DFT results

compound; space group; system; functional; result; experiment
Be2 C2 W1; P6_3/mmc, #194; -; DFT (r2SCAN); formation energy -0.23 eV per atom; -
B1 Li3 O8 P2; C2/c, #15; (001) surface plane; DFT (r2SCAN); surface energy 0.58 J/m²; -
N16 Na1 Sr7 Ti4 V4; Cm, #8; -; DFT (r2SCAN); formation energy -1.40 eV per atom; -
K2 Si4 Sr1; Ima2, #46; -; DFT (r2SCAN); formation energy -0.18 eV per atom; -
Y2ZnRuO6; P21/c; -; hybrid DFT (HSE06); volume 11.4 Å³ per atom; -
Pt1 S4 Sc2; P2_1/c, #14; -; r2SCAN+rVV10; formation energy -1.59 eV per atom; -
Er1 O5 Sb1 Zr1; Pbcn, #60; non-spin-polarized; r2SCAN+rVV10; density 7.06 g/cm³; -
Ge4 La5 Y1; P2_1/m, #11; -; DFT (r2SCAN); volume 30.2 Å³ per atom; -
Al1 Mn1 Ru1 V1; F-43m, #216; -; DFT (r2SCAN); "largest atomic moment 2.11 μB; magnetisation 0.23 T; size of the spin polarisation at Fermi level 92 %"; -
Cs1 Ge2 Te3 Tl1; P2_13, #198; -; hybrid DFT (HSE06); calculated band gap 1.70 eV; -
Al1 H6 O12 P3; R3c, #161; -; r2SCAN+rVV10; volume 10.9 Å³ per atom; Al1 H6 O12 P3 (P2/c): volume = 10.31 Å³/atom (296 K, diffraction)
Hg1 Na2 Sn1; Cmcm, #63; (110) surface plane; r2SCAN+rVV10; surface energy 0.42 J/m²; -
MnGe; P63/mmc; (10-11) surface; DFT (r2SCAN); work function 4.18 eV; -
Y2TiAl; P21/m; -; DFT (r2SCAN); "density 4.23 g/cm³; energy above competing phases 60 meV/atom; cohesive energy 4.34 eV/atom; states at Fermi level 0.62 per eV per atom"; -
O5 W2; P2/m, #10; -; r2SCAN+U; "shear modulus 81 GPa; Young's modulus 215 GPa"; -
Cu5 Fe1 O13 Sc6; P-6m2, #187; -; hybrid DFT (HSE06); magnetic moment 0.00 μB per atom; -